Calculated properties

At the r2SCAN+rVV10 level, B3Al4NAs6 [No. 160] (remark: doubtful: it includes the strain energy of another functional's geometry) shows a ΔHf of -0.22 eV atom⁻¹. According to PET-MAD-S 1.6 (machine-learned potential), B1 GeC (remark: doubtful: it includes the strain energy of another functional's geometry) has a ΔHf of 1.26 eV atom⁻¹. According to PBE, VWN2 [No. 44] has a ΔHf of -0.73 eV atom⁻¹. At the PBE level, ferroelectric orthorhombic HfO2 shows a ΔHf of -3.60 eV atom⁻¹. As measured, HfO2 (monoclinic, P21/c) has a formation enthalpy of -1144.7 kJ/mol (298 K). According to WC, In5AlN6 [No. 115] (remark: doubtful: it includes the strain energy of another functional's geometry) has a ΔHf of -0.34 eV atom⁻¹. At the MACE-MPA-0 (machine-learned potential) level, ordered PbGe2.5Si2.5 [No. 6] shows a ΔHf of 0.20 eV atom⁻¹. At the vdW-DF-cx level, ordered ReS1.25Se0.75 [No. 6] (remark: doubtful: it includes the strain energy of another functional's geometry) shows a ΔHf of -0.39 eV atom⁻¹. According to r2SCAN, rutile WO2 (remark: doubtful: it includes the strain energy of another functional's geometry) has a ΔHf of -2.02 eV atom⁻¹. As measured, WO2 (P21/c) has a formation enthalpy of -589.6 kJ/mol (298 K, Kubaschewski thermochemical tables). According to PBEsol, BaHgO2 [No. 166] has a ΔHf of -1.68 eV atom⁻¹. According to RPBE, Cu3Zn [No. 47] (remark: doubtful: it includes the strain energy of another functional's geometry) has a ΔHf of -0.01 eV atom⁻¹. Experimentally, Cu3Zn (phase not stated) has a formation enthalpy of -30.1 kJ/mol (298 K). At the PBE level, HfSnS3Se [No. 156] (remark: doubtful: it includes the strain energy of another functional's geometry) shows a ΔHf of -0.95 eV atom⁻¹. At the WC level, AgAuSb [P4/nmm] (remark: doubtful: it includes the strain energy of another functional's geometry) shows a ΔHf of 0.29 eV atom⁻¹. According to r2SCAN, BiInSb2Te6 [No. 160] (remark: doubtful: it includes the strain energy of another functional's geometry) has a ΔHf of -0.21 eV atom⁻¹. According to r2SCAN, LuScTa2O8 [No. 3] has a ΔHf of -3.52 eV atom⁻¹. According to PET-MAD-S 1.6 (machine-learned potential), ZrTiSiGe [No. 6] has a ΔHf of -0.79 eV atom⁻¹. According to LDA, MoSbI [No. 187] (remark: doubtful: it includes the strain energy of another functional's geometry) has a ΔHf of 0.12 eV atom⁻¹. According to RPBE, RuCuAl [No. 216] has a ΔHf of 0.21 eV atom⁻¹. At the PBE+D3(BJ) level, In4NSb3 [No. 156] shows a ΔHf of 0.24 eV atom⁻¹. According to revTPSS, MoSeTe [No. 6] (remark: doubtful: it includes the strain energy of another functional's geometry) has a ΔHf of -0.49 eV atom⁻¹. At the PBEsol level, LaGe2 [No. 164] shows a ΔHf of -0.70 eV atom⁻¹. According to PET-OMat-S (machine-learned potential), Au4PbGeP4 [No. 38] has a ΔHf of -0.09 eV atom⁻¹. At the PBE+D3(BJ) level, TiSnS4 [No. 12] shows a ΔHf of -0.89 eV atom⁻¹. At the SevenNet-0+D3(BJ) (machine-learned potential) level, Ba2ZrTiO6 [No. 225] shows a ΔHf of -3.29 eV atom⁻¹. At the PBE+U level, CdFe2TiO6 [R3] shows a ΔHf of -2.16 eV atom⁻¹. According to PET-MAD-S 1.6 (machine-learned potential), K2LiAs [No. 194] has a ΔHf of -0.56 eV atom⁻¹. According to PET-OMat-S (machine-learned potential), Na2MoCl3Br3 [No. 160] has a ΔHf of -1.23 eV atom⁻¹. At the PBE level, rhombohedral perovskite BiAlO3 shows a ΔHf of -2.05 eV atom⁻¹. At the r2SCAN level, RhIrNiAl [No. 160] (remark: doubtful: it includes the strain energy of another functional's geometry) shows a ΔHf of -0.22 eV atom⁻¹. According to PBE, Be3Hg2ZnTe6 [No. 156] has a ΔHf of -0.24 eV atom⁻¹. At the PBEsol level, MnFePtNi [No. 65] shows a ΔHf of 0.00 eV atom⁻¹. According to PBE, CaS2 [No. 139] has a ΔHf of -1.24 eV atom⁻¹. At the WC level, GeSb2SeTe3 [Imm2] (remark: doubtful: it includes the strain energy of another functional's geometry) shows a ΔHf of -0.03 eV atom⁻¹.